| compound | space group | case | method | result | measured |
|---|---|---|---|---|---|
| wurtzite AlSb | - | -0.5% biaxial strain parallel to (11-20) | r2SCAN+D4 | V/N 29 Å³ per atom | unstrained AlSb (F-43m): volume 28.86 Å³/atom (diffraction) |
| CdZnO2 | Pmc21 | +1.5% uniaxial strain along [100] | DFT-PBE | unit cell dimension a 3.492 Å; b-axis lattice constant 6.031 Å; lattice constant c 5.557 Å; calculated density 5.955 g/cc; mean NN distance 2.059 Å; min. Cd–1NN distance 2.214 Å | - |
| Pt2Mo-type VNi2 | - | +4.5% strain along [100], no Poisson relaxation | DFT-PBEsol | mean NN distance 2.495 Å; min. V–1NN distance 2.495 Å; d_max from V to its first coordination shell 2.610 Å | - |
| WSSe | P-3m1 | - | r2SCAN+rVV10 | V/N 20 Å³ per atom | - |
| Rb3NbO8 | I-42m | -0.5% biaxial strain parallel to (100) | DFT-PBE | V/N 18 Å³ per atom | - |
| TiSi5C6 | P3m1 | - | LDA (VWN) | computed band gap Eg 0.8 eV | - |
| LiO8 | C2/m | +1% biaxial strain parallel to (001) | PBE+D3(BJ) | unit cell dimension a 8.072 Å; b-axis lattice constant 6.042 Å; lattice constant c 4.213 Å; calculated density 2.352 g/cc; mean NN distance 1.346 Å; min. O–1NN distance 1.244 Å | - |
| MoReS2Te2 | P-6m2 | at a pressure of 3 GPa | PBE+D3(BJ) | computed band gap Eg 0.0 eV | - |
| ScNbSi2 | Pmn2_1 | +1.2% biaxial strain parallel to (010) | PET-MAD-S 1.6 (machine-learned potential) | V/N 17 Å³ per atom | - |
| HfV4C3 | P63/mmc | - | DFT-r2SCAN | unit cell dimension a 2.942 Å; lattice constant c 23.86 Å; calculated density 7.767 g/cc; mean NN distance 2.152 Å; min. C–1NN distance 2.001 Å; d_max from C to its first coordination shell 2.095 Å | - |
| Ba3W2O8 | R-3m | - | DFT-PBE | V/N 18 Å³ per atom | - |
| Ba3Co2Ge4O14 | C2 | - | DFT-r2SCAN | net spin moment 0.0 μB per atom | - |
| Ca2Mn2N | P4/mmm | +0.5% biaxial strain parallel to (001) | r2SCAN+rVV10 | average DOS within approximately ±0.4 eV of the Fermi level 0.640 states/eV per atom | - |
| Cr3Te2O10 | P-1 | - | DFT-r2SCAN | highest spin moment of any atom 2.760 μ_B | - |
| 2H-Au | - | - | DFT-PBE | V/N 18 Å³ per atom | volume 17.77 Å³/atom (diffraction) |
| Li2NbBiO6 | R-3 | - | PBE0@PBE | computed min. direct gap 3.988 eV | - |